Simulation summary

IrN2 [P21/c] by HSE06 => computed smallest direct band-gap energy Eg,dir 1.75 eV, computed fundamental gap including spin–orbit effects 1.10 eV
IrZn3 [I4/mmm] by r²SCAN => magnetization M 0.00 μB/atom
vysotskite (palladium sulfide), neutral vacancy on the sulfur sublattice (V_S), in the sulfur-rich limit by r²SCAN => defect formation energy 2.76 eV
Y2MnOs3 [P63/mmc] by r²SCAN => volume per atom 17.9 A^3/atom
maricite sodium iron phosphate by r2SCAN+rVV10 => volume per atom 10.9 A^3/atom; vs measured: volume 11.12 Å³/atom (diffraction)
Ca4AsCl5 [C2/m] by HSE06 => computed smallest direct band-gap energy Eg,dir 2.63 eV
Ba4PtSn11O16 [Pm] by HSE06 => computed energy band gap 1.43 eV
CdZn3Te4 [P-43m] by HSE06+D3 => volume per atom 29.0 A^3/atom
InAsTe3 [R3m] by vdW-DF-cx => enthalpy of formation -0.12 eV per atom
Y5Ge3C [P63/mcm] by r²SCAN => enthalpy of formation -0.86 eV per atom
Cs2GeTe3O12 [R-3m], (11-20) facet by r²SCAN => E_surf 1.12 J/m^2
HfTi4Bi4 [I4/m], (110) facet by r²SCAN (remark: on (110), next to Ti) => adsorption energy ΔE_ads of NH3 dissociated into neighboring fragments, calculated with r2SCAN -0.43 eV
CsMo6Te7 [R-3], (21-31) facet by RPBE => E_surf 0.10 J/m^2
AlB2-type vanadium diboride [P6/mmm], (11-22) facet by r²SCAN => E_surf 2.38 J/m^2
AgZnGaTe3 [Cm] by r2SCAN with spin-orbit coupling => r2SCAN spin splitting at the valence band maximum 11 meV, coefficient of the k-linear term in the valence-band-edge spin splitting calculated with r2SCAN 0.30 eV Å, Rashba character of the spin texture around the valence band maximum in r²SCAN 90 %, fraction of the valence-band-edge spin texture along a single axis (r2SCAN) 52 %, overall uniaxial spin fraction at the valence band maximum in r²SCAN 52 %
η-Ta2N3 [Pnma], (100) facet by r²SCAN => electron work function 5.23 eV
CuPt-ordered Ga2AsP by r²SCAN => Raman efficiency of the most intense line above 50 cm⁻¹ 696.4 10⁻⁹ per cm and steradian, total Raman efficiency S_tot for shifts above 50 cm⁻¹ without LO lines 2014.7 10⁻⁹ per cm and steradian, area of the dominant Raman line normalised to that of the whole spectrum 35 %, maximum zone-center phonon frequency without the nonanalytic correction 356 1/cm
Zr4O5N2 [I4cm] by r²SCAN => magnetization M 0.00 μB/atom
Na2SnTeO6 [P21/c], (001) surface by r²SCAN (remark: may be polar) => E_surf 1.53 J/m^2
Mn2CoB2 [P4/mbm], (201) facet by r²SCAN => E_surf 2.65 J/m^2
PbMg8Hg8Cd15Se32 [P-4] by HSEsol => volume per atom 27.8 A^3/atom
Zr5Si2Bi2 [Cmce] by r²SCAN => magnetization M 0.00 μB/atom
Sc4Ti3O12 [P-1], (01-1) facet by r²SCAN => E_surf 0.94 J/m^2
Ba2La4CuPtO10 [Cmmm] by r²SCAN => G 53 GPa, Young's modulus 139 GPa